{"formula": "RbBa2P5O15", "sg": "Pc", "experimental value": "volume 14.94 Å³/atom (173 K, diffraction)", "xc": "PBEsol", "atomic volume [Å3/atom]": 15.0}
{"formula": "InAlP2", "sg": "I-42d", "xc": "BLYP", "enthalpy of formation [eV/atom]": -0.57}
{"formula": "Na2SiO3", "sg": "Cmc21", "case": "on the r2SCAN structure", "xc": "diffusion Monte Carlo", "cohesive energy E_coh [eV/atom]": 5.17}
{"formula": "1:2 ordered perovskite Ba3MgTa2O9", "experimental value": "volume 13.65 Å³/atom (diffraction)", "xc": "HSE06+D3", "atomic volume [Å3/atom]": 13.3}
{"formula": "defect chalcopyrite ZnGa2Se4", "sg": "I-4", "experimental value": "band gap 2.2 eV (defect chalcopyrite, 298 K, approximate)", "xc": "OFR2", "calculated electronic band gap [eV]": 1.73}
{"formula": "Ni", "sg": "Fm-3m", "experimental value": "shear modulus 80 GPa, Young's modulus 200 GPa (fcc), Poisson's ratio 0.312 (fcc), C11 246.5 GPa (single crystal, 293 K, adiabatic), C12 150 GPa (rounded values)", "xc": "AM05", "orientation-averaged shear modulus G [GPa]": 111, "orientation-averaged Young's modulus [GPa]": 287, "effective isotropic Poisson ratio": 0.292, "elastic stiffness constant C11 [GPa]": 320, "elastic stiffness constant C12 [GPa]": 184, "elastic stiffness constant C13 [GPa]": 184}
{"formula": "Ni2SiO4", "sg": "Fd-3m", "xc": "r2SCAN+rVV10", "cohesive energy E_coh [eV/atom]": 5.73}
{"formula": "EuIn2As2", "sg": "P63/mmc", "xc": "PBE", "longitudinal velocity of sound [km/s]": 3.56, "shear sound velocity [km/s]": 2.05, "θD [K]": 222}
{"formula": "ScNi", "sg": "Pm-3m", "experimental value": "formation enthalpy -89.3 kJ/mol (give or take 0.024, by direct synthesis calorimetry)", "xc": "revTPSS", "enthalpy of formation [eV/atom]": -0.45}
{"formula": "B2 LaMg", "sg": "Pm-3m", "experimental value": "volume 31.29 Å³/atom (diffraction)", "xc": "revPBE+D3", "atomic volume [Å3/atom]": 29.3}
{"formula": "tetragonal BaO2", "sg": "I4/mmm", "experimental value": "formation enthalpy -629.7 kJ/mol (298 K)", "xc": "PBE", "enthalpy of formation [eV/atom]": -1.88}
{"formula": "FePS3", "sg": "C2/m", "xc": "PBE0", "remark": "in its own antiferromagnetic order", "magnetic moment [μB per atom]": 0.00}